| formula | space group | case | method | remark | result | experimental value |
|---|---|---|---|---|---|---|
| ScFeOs₂ | Fm-3m | - | r²SCAN | - | maximum magnetic moment on an individual atom 3.25 μB; saturation magnetic polarisation Js 0.00 T; abs(P(EF)) 0.00 %; lowest energy among non-FM spin configurations, referenced to FM -14 meV per magnetic atom | - |
| C₂OF₆ | C2 | - | optB86b-vdW | - | formation enthalpy -1.77 eV/atom | - |
| Al₃NbO₆ | R-3 | - | r²SCAN | the magnetic order is undecided | maximum magnetic moment on an individual atom 0.47 μB; saturation magnetic polarisation Js 0.00 T | - |
| Bi₃NbO₃ | P2₁ | NSP calculation | r2SCAN+rVV10 | - | formation enthalpy -1.54 eV/atom | - |
| As₂O₃ | R3m | - | r2SCAN+U | - | atomic volume 18.6 Å³ per atom | As2O3 (P21/c): volume 16.34 Å³/atom (298 K, diffraction) |
| LiI | P6₃mc | - | r²SCAN | - | atomic volume 33.0 Å³ per atom | LiI (Fm-3m): volume 27.00 Å³/atom (diffraction) |
| cubic Ca₃AsN | - | - | r2SCAN+rVV10 | - | atomic volume 21.1 Å³ per atom | Ca3AsN (Pnma): volume 21.45 Å³/atom (diffraction) |
| RuReO₄ | P2₁ | - | r²SCAN | - | shear modulus 108 GPa; Young modulus 285 GPa | - |